NaTl2CrF6 (Fm-3m) by r2SCAN+U => bulk modulus B 52 GPa
GaAgTe$_{2}$ (P$\bar{4}$m2, #115) by r2SCAN => bulk modulus B 46 GPa [experimental value: GaAgTe2 (I-42d): bulk modulus 41.2 GPa (by x-ray diffraction under pressure, on a powder)]
Sn$_{4}$Zr$_{9}$N$_{6}$ (R$\bar{3}$m, #166) by r2SCAN => bulk modulus B 160 GPa
rock-salt BaTe (Fm-3m) by r2SCAN+rVV10 => bulk modulus B 32 GPa [experimental value: bulk modulus 30.5 GPa (rock-salt)]
SnBeAg$_{2}$Te$_{4}$ (I$\bar{4}$2m, #121) by r2SCAN+rVV10 => bulk modulus B 48 GPa
MgSi$_{2}$O$_{5}$ (C2/c, #15) by r2SCAN => bulk modulus B 102 GPa
CdPmSrF$_{7}$ (P$\bar{1}$, #2) by r2SCAN+rVV10 => bulk modulus B 106 GPa
CuAlSiSe4 (I-4) by r2SCAN => bulk modulus B 46 GPa
Fe$_{2}$Mn$_{3}$ (R$\bar{3}$m, #166) by r2SCAN => bulk modulus B 99 GPa
W$_{4}$NiS$_{8}$ (P2$_{1}$/m, #11) by r2SCAN => bulk modulus B 51 GPa
PdPt3Sc4O14 (R-3m) by r2SCAN => bulk modulus B 223 GPa
Sr4MnRh4Cu (P2/m) by r2SCAN => bulk modulus B 28 GPa
W$_{12}$Po$_{2}$Se$_{11}$S$_{11}$ (P31m, #157) by r2SCAN+D4 => bulk modulus B 50 GPa
Al$_{6}$Ru$_{2}$Ni$_{3}$ (Immm, #71) by LDA => bulk modulus B 177 GPa
Bi2CdZnO4Cl2 (Pm) by r2SCAN+D4 => bulk modulus B 47 GPa
Al$_{5}$Be$_{10}$Au$_{18}$Cu$_{2}$Ir$_{10}$ (I4/m, #87) by r2SCAN => bulk modulus B 186 GPa
Os$_{2}$Ni$_{27}$O$_{30}$ (P$\bar{1}$, #2) by r2SCAN+U => bulk modulus B 206 GPa
Ru$_{3}$Sc$_{4}$BaGe (P4/nmm, #129) by r2SCAN => bulk modulus B 74 GPa
PtCs$_{2}$Te$_{2}$S (P$\bar{1}$, #2) by r2SCAN+rVV10 => bulk modulus B 19 GPa
In3AsSe3 (R3m) by r2SCAN+rVV10 => bulk modulus B 39 GPa
Mo$_{3}$Zr$_{2}$C$_{5}$ (P$\bar{6}$m2, #187) by LDA => bulk modulus B 326 GPa
Nb$_{2}$O$_{5}$ (C2/m, #12) by r2SCAN+rVV10 => bulk modulus B 103 GPa
AlCuSc$_{2}$ (Fm$\bar{3}$m, #225) by r2SCAN => bulk modulus B 87 GPa
Rb2GdScO4 (Pc) by r2SCAN => bulk modulus B 44 GPa
PbPd$_{2}$Tb$_{2}$ (P4/mbm, #127) by r2SCAN => bulk modulus B 91 GPa
ThPd2 (I4/mmm) by r2SCAN => bulk modulus B 125 GPa
Sc10RuRhPd6CuHg (P4/nmm) by r2SCAN => bulk modulus B 117 GPa
Fe$_{2}$O$_{3}$ (Imma, #74) by r2SCAN+U => bulk modulus B 170 GPa [experimental value: Fe2O3 (hematite, R-3c): bulk modulus 207 GPa (298 K, adiabatic, polycrystalline average)]
HgAg$_{3}$Pd$_{4}$ (R$\bar{3}$m, #166) by r2SCAN => bulk modulus B 139 GPa
YLuS$_{3}$ (Pnma, #62) by r2SCAN+rVV10 => bulk modulus B 77 GPa
GaIn$_{3}$Ni$_{4}$Ta$_{4}$ (P$\bar{4}$3m, #215) by PBEsol => bulk modulus B 167 GPa
BaNiC2 (P4/nmm) by PBEsol => bulk modulus B 65 GPa